DFT results

Calculations on bcc Fe (Im-3m) with DFT-r2SCAN yield an average DOS within approximately ±0.2 eV of the Fermi level of 0.671 states/eV per atom, an average Fermi velocity of 5.076 10⁵ m/s, a spin polarization around the Fermi energy of -65.94 % and a largest on-site spin moment of 2.890 Bohr magnetons. Measurements on it find an ordered moment of 2.2 μB (for Fe, neutron scattering). With MS2, we obtain for orthorhombic TiW2NbSi4 (Pmm2, No. 25) an average DOS within approximately ±0.2 eV of the Fermi level of 0.450 states/eV per atom. Calculations on monoclinic BaHfGe2Cl (Cc, No. 9) with DFT-r2SCAN yield an average DOS within approximately ±0.2 eV of the Fermi level of 0.346 states/eV per atom. Calculations on ZrTaN2 (P4/mmm) with LAK yield an average DOS within approximately ±0.2 eV of the Fermi level of 0.399 states/eV per atom and an average Fermi velocity of 9.192 10⁵ m/s. Calculations on monoclinic Ru2RhAl (P2/m, No. 10) (at 5 GPa) with DFT-PBEsol yield an average DOS within approximately ±0.2 eV of the Fermi level of 1.006 states/eV per atom and an average Fermi velocity of 3.550 10⁵ m/s. Calculations on orthorhombic PdPtGe (Amm2, No. 38) (+5.4% shear strain between [010] and [001]) with PW91 yield an average DOS within approximately ±0.2 eV of the Fermi level of 0.229 states/eV per atom. With rev-vdW-DF2, we obtain for tetragonal Ti2CO2 (I4/mmm, No. 139) an average DOS within approximately ±0.2 eV of the Fermi level of 0.139 states/eV per atom. Calculations on rock-salt LaS (Fm-3m) (at 3 GPa) with PBEsol+SOC yield an average DOS within approximately ±0.2 eV of the Fermi level of 0.563 states/eV per atom and an average Fermi velocity of 7.004 10⁵ m/s. With r2SCAN+rVV10, we obtain for monoclinic Pt3S2Se4 (C2/m, No. 12) (-2.4% uniaxial strain along [010]) an average DOS within approximately ±0.2 eV of the Fermi level of 0.108 states/eV per atom. Calculations on tetragonal ZnGeSi2N4 (I-4, No. 82) (-3% uniaxial strain along [001]) with optB88-vdW (remark: doubtful) yield an average DOS within approximately ±0.2 eV of the Fermi level of 0.050 states/eV per atom. With DFT-PBEsol, we obtain for Ti2WCN2 (P3m1) an average DOS within approximately ±0.2 eV of the Fermi level of 0.448 states/eV per atom. Calculations on CoPtGe2Si2 (R-3m) (on the lattice of CoNiGe2Si2) with DFT-PBEsol yield an average DOS within approximately ±0.2 eV of the Fermi level of 0.186 states/eV per atom. With DFT (LDA), we obtain for L21 TiCo2Sn (remark: doubtful) an average DOS within approximately ±0.2 eV of the Fermi level of 0.885 states/eV per atom and a spin polarization around the Fermi energy of -10.19 %. Calculations on rhombohedral Ga4SbP4As (R3m, No. 160) with DFT (LDA) yield an average DOS within approximately ±0.2 eV of the Fermi level of 0.298 states/eV per atom. Calculations on tetragonal CePd2Si2 (I4/mmm, No. 139) with PW91 (remark: doubtful) yield an average DOS within approximately ±0.2 eV of the Fermi level of 1.099 states/eV per atom and a spin polarization around the Fermi energy of 24.28 %. Calculations on hexagonal BaZrTe3 (P6_3/mmc, No. 194) with revPBE yield an average DOS within approximately ±0.2 eV of the Fermi level of 0.390 states/eV per atom. Calculations on cubic MgAgZn2 (Fm-3m, No. 225) with DFT-PBEsol yield an average DOS within approximately ±0.2 eV of the Fermi level of 0.238 states/eV per atom and an average Fermi velocity of 12.65 10⁵ m/s. Calculations on tetragonal VMoC2 (P4/mmm, No. 123) with DFT-PBEsol yield an average DOS within approximately ±0.2 eV of the Fermi level of 0.566 states/eV per atom and an average Fermi velocity of 5.303 10⁵ m/s. With DFT (LDA), we obtain for trigonal Hf2ZrC2N (P3m1, No. 156) (+1.2% biaxial strain in the (0001) plane) an average DOS within approximately ±0.2 eV of the Fermi level of 0.175 states/eV per atom. Calculations on tetragonal Li2PbPAs (P4mm, No. 99) with DFT-PBE yield an average DOS within approximately ±0.2 eV of the Fermi level of 0.409 states/eV per atom. With DFT (LDA), we obtain for Pt2Ni2GeSi3 (Pm) an average DOS within approximately ±0.2 eV of the Fermi level of 0.353 states/eV per atom. Calculations on Cs2AgAsBr6 (P4/mmm) with DFT-PBEsol yield an average DOS within approximately ±0.2 eV of the Fermi level of 0.134 states/eV per atom. With DFT-PBE, we obtain for TiCrCN (R3m) (on the lattice of TiMoCN) an average DOS within approximately ±0.2 eV of the Fermi level of 0.616 states/eV per atom, an average Fermi velocity of 2.720 10⁵ m/s, a spin polarization around the Fermi energy of 44.75 % and a largest on-site spin moment of 1.996 Bohr magnetons. With DFT-PBE, we obtain for cubic titanium phosphide (TiP) (Fm-3m, No. 225) an average DOS within approximately ±0.2 eV of the Fermi level of 0.626 states/eV per atom and an average Fermi velocity of 5.240 10⁵ m/s.